## chromium monoantimonide (CrSb) in Cmcm
MS2 results
net magnetic moment μ: 1.41 μB per atom

## Co$_3$Ni$_5$B$_4$ in Amm2
DFT-PBE results
remark: doubtful
net magnetic moment μ: 0.15 μB per atom

## Eu2GeSe4 in P21
PBE+U results
net magnetic moment μ: 2.00 μB per atom

## Mn$_7$Rh$_2$AgO$_{12}$ in C2
PBE+U results
net magnetic moment μ: 1.46 μB per atom

## Rb$_2$AgVO$_4$ in Cmc2$_1$
DFT-r2SCAN results
net magnetic moment μ: 0.00 μB per atom

## TiFeTe$_4$ in P2/m, -3% biaxial strain in the (100) plane
rVV10 results
net magnetic moment μ: 0.00 μB per atom

## Ba2RuSnO6 in P4/mmm
DFT-PBEsol results
net magnetic moment μ: 0.20 μB per atom

## Ba$_2$H$_6$CoO$_6$ in P2$_1$/c, +1.2% biaxial strain in the (010) plane
DFT-r2SCAN results
net magnetic moment μ: 0.20 μB per atom

## Ru$_2$Co$_3$Ni$_3$ in P4mm
DFT-r2SCAN results
net magnetic moment μ: 1.31 μB per atom

## strontium hafnium ruthenium oxide Sr2HfRuO6 in P4/mmm
WC results
net magnetic moment μ: 0.18 μB per atom

## ZnMn in Pm$\bar{3}$m
DFT-PBEsol results
net magnetic moment μ: 1.39 μB per atom

## Mn$_3$Fe$_3$Sn$_2$ in P$\bar{6}$m2
revTPSS results
net magnetic moment μ: 1.43 μB per atom

## BaLu2Ni2O7 in C2/m
PBE+U results
net magnetic moment μ: 0.17 μB per atom

## ReSSe in P3m1, on the lattice of WSSe
DFT (LDA) results
net magnetic moment μ: 0.00 μB per atom

## Sr$_2$MnFeO$_6$ in P4/mmm, +0.8% biaxial strain in the (100) plane
PW91 results
net magnetic moment μ: 0.70 μB per atom

## Ta$_3$Fe$_3$S$_8$ in R$\bar{3}$m
DFT-PBEsol results
net magnetic moment μ: 0.57 μB per atom

## CoHfO$_3$ in R3c
DFT-PBE results
net magnetic moment μ: 0.00 μB per atom

## FeCoPd$_2$B$_2$ in Fmm2, on the lattice of FeCoNi2B2
DFT-PBEsol results
net magnetic moment μ: 0.34 μB per atom

## VMoSSe3 in P3m1
PBE+D3(BJ) results
net magnetic moment μ: 0.15 μB per atom

## Li3Ni4ZnO8 in R-3m
DFT-r2SCAN results
net magnetic moment μ: 0.31 μB per atom

## VWSe$_5$ in Pmn2$_1$, at 2.5 GPa
RPBE results
net magnetic moment μ: 0.14 μB per atom

## AlVC$_2$ in P3m1
DFT-PBEsol results
net magnetic moment μ: 0.02 μB per atom

## Ti3Ag in Pm-3m, +1% biaxial strain in the (001) plane
DFT-r2SCAN results
net magnetic moment μ: 0.00 μB per atom

## YTiO$_3$ in R3c
DFT (LDA) results
net magnetic moment μ: 0.19 μB per atom
experimental value: YTiO3 (Pnma): saturation moment per atom = 0.166 μB (single crystal)

## Ag$_2$Co$_2$TeO$_6$ in C2/m
PBE+U results
net magnetic moment μ: 0.00 μB per atom

## Ti$_4$NiCu$_3$Al$_4$ in Pm, -0.75% biaxial strain in the (001) plane
DFT-PBE results
net magnetic moment μ: 0.34 μB per atom

## NbMoO5 in Amm2, -0.75% biaxial strain in the (001) plane
DFT-PBE results
remark: doubtful
net magnetic moment μ: 0.05 μB per atom

## manganese disulphide (MnS$_2$) in Pa$\bar{3}$
AM05 results
net magnetic moment μ: 0.34 μB per atom

## CdNiO$_2$ in Pmmm
DFT-PBE results
net magnetic moment μ: 0.00 μB per atom

## V$_2$RuFe in P4/mmm, -1.6% biaxial strain in the (100) plane
RPBE results
net magnetic moment μ: 0.32 μB per atom

## nickelous bromide (NiBr$_2$) in R$\bar{3}$m
WC results
net magnetic moment μ: 0.67 μB per atom

## Pb3NiTa2O9 in Cm
PBE+U results
net magnetic moment μ: 0.13 μB per atom